Calculated properties

AlP3 (R-3m) was studied in DFT-PBEsol, where its mean atomic volume equals 16.5 Å³/atom.
Li2ZnCl2Br2 (#65) was studied in PBEsol+D3(BJ), where its mean atomic volume equals 19.3 Å³/atom.
CaZnPH (#166) was studied in N12, where its mean atomic volume equals 16.0 Å³/atom.
Within DFT-PBEsol, CaInAlTe4 (P4/nbm) is found to have a mean atomic volume of 32.0 Å³/atom.
Within DFT-r2SCAN, TaW2Ru (C2/m) is found to have a mean atomic volume of 15.8 Å³/atom.
Within DFT-r2SCAN, LaAg3Zn2 (P6/mmm) is found to have a mean atomic volume of 20.0 Å³/atom.
Ca2SnO4 (#55) (at 9 gigapascals) was studied in PET-OMat-S+D3(BJ) (machine-learned potential), where its mean atomic volume equals 12.3 Å³/atom. Experimentally, Ca2SnO4 (Pbam) at ambient pressure has a volume of 13.02 Å³/atom (diffraction).
Within DFT-HSE06, In4AlNSb4 (R3m) is found to have a mean atomic volume of 29.8 Å³/atom.